Computed values

anatase TiO2 [I41/amd] was studied in rigid-ion Morse (force field), where its volume per atom equals 11.4 A^3/atom. Experiment gives it a volume of 11.37 Å³/atom (298 K, diffraction).